We ran r2SCAN on LaY(BO3)2(011) [P21/c] and found that its surface energy is 0.82 J/m2. We ran fully quasi-harmonic phonons in HSE06 (with r2SCAN's k-mesh correction) on PmPd4Hg [F-43m] and found that its mean linear thermal expansion at 300 K in the full quasi-harmonic approximation by HSE06 is 18.5 10⁻⁶/K. When the (01-18) surface of GeI2 [R-3m] is calculated with r2SCAN+rVV10, the surface energy is 0.22 J/m2. When α-Zn3P2 [P42/nmc] (temperature: 900, bands: hse06, carriers: holes, doping: 19) is calculated with r2SCAN's bands fitted to HSE06's (with spin-orbit coupling), the band gap of the bands used, in HSE06 with spin-orbit coupling is 1.16 eV. We ran r2SCAN on NbMoN [P4/nmm] and found that its density is 9.03 g/cm³, its energy above competing phases is -4 meV/atom and its states at Fermi level is 0.27 per eV per atom. We ran r2SCAN on KCaWReO8 [I41/a] and found that its net magnetic moment is 0.00 μB/atom. When olivine-type Mn2SiS4 [Pnma] is calculated with r2SCAN, the volume is 19.7 Å³/atom. As measured, Mn2SiS4 (Pnma) has a volume of 20.00 Å³/atom (diffraction). We ran r2SCAN on KBa3Ca12Nb16O48 [Fm-3] and found that its net magnetic moment is 0.00 μB/atom. We ran derived from Eliashberg theory (on r2SCAN's linear response, with PBEsol's spin-orbit correction) on TaNbC2 [P63/mmc] and found that its thermodynamic critical field at 0 K is 0 mT. When Ir3Ga3Ge4 [Im-3m] is calculated with r2SCAN, the width of the hyperbolic range of photon energy is 0.00 eV, the chroma C* is 10, the lightness L* is 66, the redness a* is 10, the yellowness b* is -1 and the least plasma energy over polarisations is 3.43 eV. When U8VMo2Tc [P6mm] is calculated with r2SCAN+rVV10, the density is 17.81 g/cm³, the cohesive energy is 6.00 eV/atom and the states at Fermi level is 1.287 per eV per atom. When HgIn4Te3 [P2/c] is calculated with Meep, on r2SCAN+rVV10, the wire grid's extinction ratio at 193 nm is 8.9 dB and the wire grid's transmittance at 193 nm is 24 %. When La2BeGeO6 [C2] is calculated with r2SCAN, the bulk modulus is 132 GPa. When Zn7CoTe8 [Pmm2] is calculated with Boltzmann equation in r2SCAN+rVV10 (remark: without scattering by spins), the ratio of the best direction's lattice thermal conductivity to the worst's at 300 K by the Boltzmann equation in r2SCAN is 1.08, the lattice thermal conductivity in its worst direction at 300 K by the Boltzmann equation in r2SCAN is 18.40 W/(m K), the mean lattice thermal conductivity at 300 K by the Boltzmann equation in r2SCAN is 19.03 W/(m K) and the mean lattice thermal conductivity in r2SCAN with dispersion forces at 300 K in grains of 50 nm is 4.3 W/(m K). We ran r2SCAN on the (100) surface of Cr2AlGe3 [C2] and found that its work function is 4.41 eV. When WS2 [P-62c] is calculated with r2SCAN with independent particles and HSE06's gap, the spread of the onset of absorption between polarisations is 0.62 eV, the electronic permittivity by independent particles is 10.70, the limiting solar efficiency of a film 500 nm thick is 6.8 % and the absorption coefficient at 589 nm is 0.00 per μm. When WS2 (3R, R3m) is measured, the electronic permittivity is 6.8 (along c, 77 K, derived from reflectance at 0.83 um, liquid-nitrogen temperature). When TeO2 [P212121] is calculated with r2SCAN+rVV10, the volume is 15.1 Å³/atom. As measured, it has a volume of 15.23 Å³/atom (diffraction). We ran r2SCAN+U on K5Cu3O4 [P21] and found that its shear modulus is 10 GPa and its Young's modulus is 27 GPa. We ran r2SCAN on Cs4ZnSnBi2Te2 [C2] and found that its lattice thermal conductivity along a at 300 K by the Boltzmann equation in r2SCAN is 0.29 W/(m K), its lattice thermal conductivity along b at 300 K by the Boltzmann equation in r2SCAN is 0.29 W/(m K), its lattice thermal conductivity along c at 300 K by the Boltzmann equation in r2SCAN is 0.46 W/(m K), its free path beyond which half of the heat is carried at 300 K by the Boltzmann equation in r2SCAN is 13.5 nm, its mean lattice thermal conductivity with one isotope of each element at 300 K by the Boltzmann equation in r2SCAN is 0.33 W/(m K) and its share of the heat-carrying phonons' scattering that is by four-phonon collisions at 300 K by the Boltzmann equation in r2SCAN is 10.5 %. We ran r2SCAN+rVV10 on Au2Zn3(001) [Cmcm] and found that its surface energy is 1.07 J/m2. We ran r2SCAN on NaBa2Ag(BO3)2 [P21/c] and found that its density is 4.77 g/cm³, its energy above competing phases is 52 meV/atom and its cohesive energy is 5.58 eV/atom. We ran r2SCAN+DMFT at 600 K with a fixed double counting on FeZn3 [P63/mmc] (double counting: fixed, bands: r2scan, kelvin: 600) and found that its resistivity's change with a tenth of the assumed scattering rate is 20 % and its paramagnet's electronic thermal conductivity at 600 K by DMFT is 12.0 W/(m K). When NiCu3Ga4Al4 [I-42m] is calculated with r2SCAN, the net magnetic moment is 0.00 μB/atom. When Ga4SnSb2Se [I-42m] is calculated with phonons at Γ and the response to a field (r2SCAN+rVV10), the static permittivity, as AMSET was given it is 18.1 and the polar phonon's effective energy is 24 meV. We ran r2SCAN on Ba4Pd6Sb17(321) [I-43m] (remark: perhaps lowered by a distortion) and found that its surface energy is 0.12 J/m2. When Sc5Ge3 [P63/mcm] is calculated with r2SCAN, the bulk modulus is 91 GPa. We ran HSE06 on ZrTiO4 [P21212] and found that its net magnetic moment is 0.00 μB/atom. We ran r2SCAN on NaBa6In2O6 [I4/mmm] and found that its density is 5.73 g/cm³, its energy above competing phases is 60 meV/atom, its cohesive energy is 4.54 eV/atom and its states at Fermi level is 0.10 per eV per atom. When MgIn3N4 [P-43m] is calculated with r2SCAN+rVV10, the spin polarisation of the current, negative for the minority spin is 0.00 %, the root-mean-square Fermi velocity is 3.05 10⁵ m/s, the lowest plasma frequency of any direction is 2.89 eV, the resistivity times mean free path is 18.6 10⁻¹⁶ Ω m², the resistivity times mean free path, along the best axis is 18.6 10⁻¹⁶ Ω m² and the resistivity times mean free path, along the worst axis is 18.6 10⁻¹⁶ Ω m². We ran perturbation theory (r2SCAN) on CuAuGa2Te4 [Pc] (temperature: 600, bands: hse06, carriers: holes, doping: 19) and found that its electronic permittivity, as AMSET was given it is 12.2. When rock-salt LaP [Fm-3m] is calculated with r2SCAN+rVV10, the volume is 27.7 Å³/atom. In the lab, it shows a volume of 27.18 Å³/atom (diffraction). We ran r2SCAN on Zr2Nb6MoPb [P4/mmm] and found that its logarithmic mean energy of the phonons that couple in r2SCAN is 12.5 meV, its London penetration depth without defects in r2SCAN is 57 nm, its coherence length without defects in r2SCAN is 32 nm, its spread of the superconducting gap over the Fermi surface in r2SCAN is 48 %, its product of λ and the phonons' mean square energy in r2SCAN is 278 meV² and its depairing current density without defects is 95 MA/cm².